With DFT-r2SCAN, we obtain for MgTe2O5 (space group Pbcn) a B_0 of 65 GPa.

Calculations on V_C^0 in tetragonal TaHfC2 (space group I41/amd, No. 141) (C-rich) with DFT-r2SCAN yield an E_f of 1.08 eV.

With DFT-r2SCAN, we obtain for triclinic Nb2Fe3Mn3Li4O16(120) surface (space group P1, No. 1) (remark: on the MnFeO3 side of (120), C next to Fe, H to O) a CH4 dissociated-state energy with the fragments next to each other (r2SCAN meta-GGA) of 0.19 eV.

With DFT-r2SCAN, we obtain for the (01-12) surface of Sr4Ti3Nb2O15 (space group R-3m) an ionization potential of 5.77 eV.

Calculations on rhombohedral LuRbSe2 (space group R-3m, No. 166) with DFT-HSE06 yield a computed E_g (direct) of 3.54 eV and a computed E_g (with SOC) of 2.65 eV.

With r2SCANh, we obtain for orthorhombic Si2Se (space group Cmcm, No. 63) a computed E_g (direct) of 0.59 eV, a computed E_g (with SOC) of 0.58 eV, a calculated density of 3.18 g/cm^3 and an energy above the lowest-energy combination of other phases of 61 meV/atom.

With r2SCAN+rVV10, we obtain for orthorhombic SrGeO2 (space group Pmmn, No. 59) a calculated density of 4.19 g/cm^3, an energy above the lowest-energy combination of other phases of 178 meV/atom and an energy of cohesion of 5.20 eV per atom.

With r2SCAN+rVV10, we obtain for Sn16Sb(BF4)7F28 (space group Cm) an atomic volume of 15.6 A^3/atom.

With r2SCAN+rVV10, we obtain for WO(SO4)2 (space group P21/c) a G of 22 GPa and a Young's modulus E of 57 GPa.

Calculations on Y2WO6 (space group P2/c) with DFT-r2SCAN yield a B_0 of 165 GPa.

Calculations on Ta4V9 (space group R-3m) with DFT-r2SCAN yield a B_0 of 196 GPa.

With DFT-r2SCAN, we obtain for orthorhombic Au3CsSi2(110) surface (space group Pmmn, No. 59) a γ_surf of 0.53 J/m².

Calculations on tetragonal Ga2Y5Sb (space group I4/mcm, No. 140) with DFT-r2SCAN yield a calculated density of 5.53 g/cm^3, an energy above the lowest-energy combination of other phases of 11 meV/atom, an energy of cohesion of 4.38 eV per atom and a density of states at the Fermi energy of 0.74 per eV per atom.

Calculations on chalcopyrite SnMgAs2 (space group I-42d, No. 122) with DFT-r2SCAN yield a minimum swap energy ΔE_swap over pairs of unlike atoms of 0.78 eV.

With DFT (LDA), we obtain for orthorhombic Ni4LaSi (space group Cmmm, No. 65) a calculated density of 8.27 g/cm^3, an energy above the lowest-energy combination of other phases of -25 meV/atom and a density of states at the Fermi energy of 0.67 per eV per atom.

Calculations on monoclinic Ni5ZrB2 (space group P21/m, No. 11) with DFT-r2SCAN yield a calculated density of 8.08 g/cm^3, an energy above the lowest-energy combination of other phases of 110 meV/atom, an energy of cohesion of 5.54 eV per atom and a density of states at the Fermi energy of 0.56 per eV per atom.

With derived from HSE06, and from the study of doping limits (r2SCAN+rVV10, against HSE06's band edges), we obtain for orthorhombic CdBa2Se3 (space group Pnma, No. 62) a width of the Fermi-level window between the doping limits of 2.60 eV.

Calculations on perovskite CaZrS3 (space group Pnma) with DD-r2SCANH with spin-orbit coupling yield a difference between the lowest direct and fundamental band gaps (E_dir − E_g) in DD-r2SCANH of 0.00 eV.

With DFT-r2SCAN, we obtain for cubic IrRu3 (space group Fm-3m, No. 225) a formation energy from the elements of 0.52 eV per atom.

When Al2SrO4 (P21) is measured, the optical gap is 6.5 eV (onset of fundamental absorption in VUV spectra). With DFT-r2SCAN, we obtain for orthorhombic Al2SrO4 (space group Cmcm, No. 63) a computed band-gap energy of 4.59 eV.

Calculations on hexagonal Bi3Pt2 (space group P63/mmc, No. 194) with DFT-r2SCAN yield a formation energy from the elements of -0.20 eV per atom.

With the study of adsorption in HSE06+D4 (starting from r2SCAN's structures), we obtain for chalcopyrite MgSiP2(110) surface (space group I-42d, No. 122) a ΔE_ads(CO) at the HSE06-D4 level of -0.62 eV.

Calculations on Sc2CoGe2 (space group C2/m) with DFT-r2SCAN yield a G of 69 GPa and a Young's modulus E of 171 GPa.

Calculations on tetragonal Bi2La4Te(001) surface (space group I-42d, No. 122) with DFT-r2SCAN yield a γ_surf of 0.73 J/m².